First-principles data

GGA-PBE predicts that MoP₂ (No. 12) (+2.25% shear strain between [010] and [001]) has a mean distance to the nearest neighbour of 2.399 Å, a shortest distance from Mo to its first shell of neighbours of 2.473 Å and a longest distance from Mo to its first shell of neighbours of 3.167 Å.
GGA-PBEsol gives W₂Hf₂CaS₆ (No. 123) (at 10 GPa) a change in volume of -8.083 %.
LDA predicts that α-quartz SiO2 (P3221) (-1.5% biaxial strain in the (0001) plane, other dimensions held) has a theoretical band gap of 5.67 eV. In the lab, unstrained SiO2 (quartz, P3121) shows a band gap of 9.0 eV (approximate).
GGA-PBE gives Pd₃Pt₂Mn₅ (No. 10) (+3.6% biaxial strain in the (010) plane) a lattice constant a of 7.120 Å, a lattice constant b of 2.889 Å, a lattice constant c of 7.723 Å, a density of 10.35 g/cm³, a mean distance to the nearest neighbour of 2.743 Å and a shortest distance from Pt to its first shell of neighbours of 2.733 Å.
GGA-PBEsol gives SnGeSiO₆ (No. 3) an electron effective mass of 0.50 m_e.
GGA-PBEsol gives Sn₃AgAu (No. 5) (+4.5% uniaxial strain along [100], other dimensions held) a density of states within about 0.2 eV of the Fermi level of 0.389 states/eV per atom and a uniaxial stress, positive in tension of 3.395 GPa.
GGA-PBEsol gives AlCNi₃ (No. 221) a density of states within about 0.2 eV of the Fermi level of 0.426 states/eV per atom.
GGA-PBE predicts that RuZrB (No. 189) has a density of states within about 0.2 eV of the Fermi level of 0.265 states/eV per atom.
r²SCAN predicts that Ti₃HfSi₂Ge₂ (No. 6) (-3.6% uniaxial strain along [100]) has a volume of 15.7 Å³/atom.
GGA-PBEsol gives YIn2N3 (P-3m1) a volume of 13.3 Å³/atom.
vdW-DF-C09 predicts that wurtzite BeTe (-2.25% biaxial strain in the (0001) plane) has an energy relative to the unstrained cell of 10.41 meV/atom and a mean in-plane stress, positive in tension of -2.443 GPa.
PBE+U predicts that Al2TaNbO8 (Imm2) has a theoretical smallest direct gap of 2.362 eV.
GGA-PBEsol gives rock-salt TiN (Fm-3m) an elastic constant C44 of 168.0 GPa, a Poisson's ratio (Hill average) of 0.231, a longitudinal speed of sound in a polycrystal of 10.16 km/s, a transverse speed of sound in a polycrystal of 6.014 km/s and an elastic Debye temperature of 942.1 K. In the lab, it shows a C44 of 163 GPa (cubic), a Poisson's ratio of 0.23 (298 K), a longitudinal speed of sound of 9.4 km/s (Brillouin scattering), a transverse speed of sound of 5.72 km/s (Brillouin scattering) and a Debye temperature of 636 K (B1, calorimetric, computed per mole of metal atoms, not per mole of all atoms, low-temperature specific heat).
optB88-vdW predicts that Ge₂SeTe (No. 166) has a volume of 26.0 Å³/atom.
GGA-PBE predicts that CdMgTe₂ (No. 122) (+3% uniaxial strain along [001], other dimensions held) has an energy relative to the unstrained cell of 4.127 meV/atom and a uniaxial stress, positive in tension of 1.331 GPa.
vdW-DF-cx gives Ga₂AlIn₃N₆ (No. 157) (remark: doubtful: it includes the strain energy of another functional's geometry) a formation energy of -0.50 eV/atom.
PET-OMAD-S (machine-learned potential) gives GeSi₄C₅ (No. 160) a bulk modulus of 206 GPa.
LDA gives NbNaSeS (No. 187) (-0.75% uniaxial strain along [0001]) a mean transverse strain of 0.159 %.
LDA predicts that antiperovskite Sc3InB (Pm-3m) (at 12 GPa) has a density of states within about 0.2 eV of the Fermi level of 1.100 states/eV per atom.
LDA gives SnCd₄SeTe₄ (No. 160) a formation energy of -0.30 eV/atom.
LDA predicts that Al₃In₃PSb₅ (No. 156) (on the lattice of Ga3Al3PSb5) has a mean distance to the nearest neighbour of 2.564 Å and a mean distance from the In site to its 4 nearest neighbours of 2.648 Å.
GGA-PBE predicts that Mn₂Cu₃Sb₄ (No. 194) has a lattice constant a of 8.523 Å and a lattice constant c of 5.287 Å.
GGA-PBE predicts that InBN₂ (No. 160) has a volume of 10.8 Å³/atom.
revPBE gives Au₇Ta (No. 229) a formation energy of 0.22 eV/atom.
GGA-PBE gives CaF2 (Fm-3m) (+1% biaxial strain in the (111) plane) a theoretical smallest direct gap of 7.946 eV. Experimentally, unstrained CaF2 (Fm-3m) has a smallest direct gap of 12.1 eV (far-UV reflectance).
GGA-PBE predicts that CdGeN₂ (No. 160) (+2% biaxial strain in the (0001) plane, other dimensions held) has a density of states within about 0.2 eV of the Fermi level of 0.146 states/eV per atom, an energy relative to the unstrained cell of 7.795 meV/atom and a mean in-plane stress, positive in tension of 4.372 GPa.
r²SCAN predicts that CGeSi6 (P3m1) has a theoretical band gap of 0.00 eV.
SevenNet-0 (machine-learned potential) predicts that ReIrLi₂O₆ (No. 146) has a lowest optical phonon at the zone centre (negative if imaginary) of 156.1 cm⁻¹.
PBE+D3(BJ) gives SnO (No. 31) (+2% uniaxial strain along [001]) a volume of 18.9 Å³/atom. Experiment gives unstrained SnO (P4/nmm) a volume of 18.13 Å³/atom (296 K, diffraction).
SevenNet-0 (machine-learned potential) predicts that HfWTi2O8 (Pm) (-1.5% uniaxial strain along [100]) has a volume of 11.6 Å³/atom.
GGA-PBEsol predicts that double perovskite Ba2MgWO6 (Fm-3m) (-1.6% biaxial strain in the (001) plane) has a density of 7.447 g/cm³, a mean distance to the nearest neighbour of 2.116 Å, a shortest distance from W to its first shell of neighbours of 1.921 Å, a longest distance from W to its first shell of neighbours of 1.941 Å and a strain normal to the (001) plane of 1.395 %.
PET-MAD-S 1.6 (machine-learned potential) predicts that GeSi11 (Cm) has a lowest optical phonon at the zone centre (negative if imaginary) of 100.6 cm⁻¹.